Computed values

We ran HSE on Hf2Pb (I4/mcm) and found that its density of states N(E) averaged over approximately EF ± 0.2 eV is 0.261 states/eV per atom.

When BaCuP (P6_3/mmc) is calculated with DFT-LDA, the V/N is 21.8 Å³ per atom.

We ran r²SCAN on Al3GaP2As2 (Amm2) (+1.6% [100] uniaxial strain, lateral dimensions fixed) and found that its energy difference ΔE with respect to the unstrained lattice is 2.647 meV/atom and its axial stress under uniaxial loading (tensile positive) is 2.418 GPa.

When Nb4Cu3 (P6/mmm) is calculated with MACE-MPA-0 (machine-learned potential), the V/N is 15.5 Å³ per atom.

We ran GGA-PBEsol on In2Ge2ScGaS6 (C2) and found that its formation enthalpy is -0.66 eV atom⁻¹.

We ran GGA-PBEsol on Be2Hg2Se3Te (R3m) (remark: without LO-TO splitting) and found that its ω_max(Γ) is 545 cm^-1.

We ran r²SCAN on BeZn2Se3 (Imm2) and found that its static k value is 8.9.

We ran PET-MAD-S 1.6 (machine-learned potential) on In2Al3As2Sb3 (Imm2) and found that its bulk modulus K is 53 GPa.

When CsRbH4P2 (Pm) is calculated with HSE (remark: doubtful: it includes the strain energy of another functional's geometry), the formation enthalpy is -0.32 eV atom⁻¹.

When Sn2GeSi (P-4m2) (at 8 gigapascals) is calculated with HSE, the calculated E_gap is 0.69 eV.

When Cu2GeTe3 (Imm2) is calculated with r²SCAN+SOC, the V/N is 26.9 Å³ per atom.

When Ti4AsInN2 (P-6m2) (in the Ti4AuInN2 lattice) is calculated with r²SCAN, the electrical resistivity at 300 K is 73.3 micro-ohm cm.

When zinc blende GaN is calculated with GFN1-xTB (tight binding), the V/N is 12.9 Å³ per atom. Experiment gives GaN (P63mc) a volume of 11.52 Å³/atom (diffraction).

We ran LDA (VWN) on BaGa2H2 (P-3m1) and found that its density of states N(E) averaged over approximately EF ± 0.2 eV is 0.052 states/eV per atom.

We ran GGA-PBEsol on Cu2AuSn2 (P3m1) (at 3 GPa) (remark: without LO-TO splitting) and found that its ω_max(Γ) is 203 cm^-1.

When Ni5Cu (P4/mmm) is calculated with rVV10+SOC, the net magnetization is 0.45 μ_B/atom.

When InBN2 (P-4m2) (-1.5% uniaxial strain along [001]) is calculated with DD-RSH-CAM, the calculated E_gap is 2.13 eV.

We ran GGA-PBEsol on GaAl3N3As (Pm) and found that its S-wave velocity of the polycrystalline material is 3.992 km s⁻¹ and its θD^el is 560.5 K.

When Ca3In2Sn (Cmmm) is calculated with r²SCAN, the V/N is 28.3 Å³ per atom.

When Cd5SSe2Te2 (R3m) (in the Hg5SSe2Te2 lattice) is calculated with GGA-PBEsol, the average distance from each atom to its closest neighbor is 2.653 angstrom and the average distance from the Cd site to its 4 nearest neighbors is 2.704 angstrom.

We ran GGA-PBEsol on YInSiGeO7 (P1) and found that its conduction-band effective mass is 0.40 m0.

We ran MACE-MPA-0 (machine-learned potential) on Rh2O3(II)-type Ga2O3 (biaxial ε∥ = +1%, (010) plane) and found that its lowest zone-center optical phonon frequency (negative if imaginary) is 127.3 cm^-1.

When Pt2AuCu3 (P4/mmm) is calculated with DFT-LDA (remark: doubtful: it includes the strain energy of another functional's geometry), the formation enthalpy is -0.08 eV atom⁻¹.

When InAl3Te4 (P63mc) is calculated with r²SCAN+D3(BJ), the conduction-band effective mass is 0.37 m0.

When CsKMnF2Cl4 (I-4m2) is calculated with GGA-PBEsol (remark: doubtful), the hole conductivity effective mass (directional harmonic mean) is 1.377 m0.

When Cs3Au2I (P4/mmm) is calculated with WC, the V/N is 39.7 Å³ per atom.

We ran HSE on In2BC2 (I4/mmm) and found that its V/N is 13.4 Å³ per atom.

We ran HSE on HfZr2TiO8 (P-42m) (+0.5% biaxial strain in the (100) plane) and found that its calculated minimum direct band gap is 5.121 eV.

We ran vdW-DF3-opt1 on zinc blende ZnS (F-43m) (biaxial ε∥ = +0.8%, (110) plane) and found that its V/N is 19.5 Å³ per atom. Experimentally, unstrained ZnS (F-43m) has a volume of 19.09 Å³/atom (diffraction).

When In2TeSe (Cm) (uniaxial strain ε = +2% along [010]) is calculated with GLLB-SC, the calculated E_gap is 0.82 eV.

When CsCl2 (I4/mmm) (-1% uniaxial strain along [100]) is calculated with r²SCAN, the lowest zone-center optical phonon frequency (negative if imaginary) is 20.76 cm^-1, the relative permittivity εr (electronic contribution, averaged over directions) is 2.978 and the n_avg (long-wavelength limit, mean over directions) is 1.726.

When Co2AlSi2 (P-3m1) (biaxial ε∥ = +2%, (0001) plane) is calculated with GGA-PBEsol, the V/N is 12.4 Å³ per atom.